YRu3B2 (P6/mmm): theory against experiment

Lattice constant a
- calculated, PBEsol: 5.452 Å
- calculated, r2SCAN: 5.479 Å
- expt.: 5.483 Å (295 K, powder X-ray diffraction)

Electron-phonon coupling
- calculated, r2SCAN: 0.66
- calculated, linear response in r2SCAN: 0.66
- expt.: 0.43 (polycrystal, by McMillan's formula, inverted McMillan formula)
- expt.: 0.35 (polycrystal, by McMillan's formula, inverted McMillan formula)

Band gap
- calculated, r2SCAN+SOC: 0.00 eV
- calculated, LDA (VWN): 0.00 eV
- calculated, PBE: 0.00 eV
- calculated, PBEsol+DMFT: 0.00 eV
- calculated, PBEsol+SOC: 0.00 eV
- calculated, vdW-DF-cx: 0.00 eV
- calculated, HSE06: 0.00 eV
- calculated, HSE12s: 0.00 eV
- calculated, LDA: 0.00 eV
- calculated, AM05: 0.00 eV
- calculated, r2SCAN: 0.00 eV
- calculated, BEEF-vdW: 0.00 eV
- calculated, PBEsol: 0.00 eV
- calculated, r2SCAN+rVV10: 0.00 eV
- expt.: 0 eV (a metal, no gap)

Superconducting temperature
- calculated, r2SCAN, by Allen and Dynes formula: 4 K
- calculated, anisotropic Eliashberg theory in r2SCAN: 5.3 K
- calculated, isotropic Eliashberg theory in r2SCAN: 3.4 K
- calculated, r2SCAN: 3.4 K
- calculated, r2SCAN, by McMillan's formula: 3.9 K
- expt.: 0.71 K (from the heat capacity, on a polycrystal)